crystal; symmetry; case; theory; result; observed
tetradymite-type Bi2Se2Te; -; +1.2% shear strain between [1-100] and [11-20]; DD-r²SCANH; calculated band gap 1.2 eV; unstrained Bi2Se2Te (alloy, R-3m): band gap 0.25 eV (ARPES at 10-80 K)
orthorhombic magnesium zirconium titanium oxide MgZrTiO5; Cmc2_1, No. 36; -; r2SCAN; εs 21; -
orthorhombic LaO4Ta; -; +3% biaxial strain in the (100) plane; PBEsol; "E_strain 15.21 meV per atom; average in-plane stress (σxx + σyy)/2 (tensile > 0) 5.727 GPa"; -
trigonal potassium sodium tin fluoride KNaSnF6; P312, No. 149; -; SevenNet-0 (machine-learned potential); "GH 10.22 GPa; Hill Young's modulus EH 26.51 GPa; elastic constant C11 43.18 GPa; elastic constant C12 21.80 GPa; elastic constant C13 13.51 GPa; elastic constant C33 23.98 GPa"; -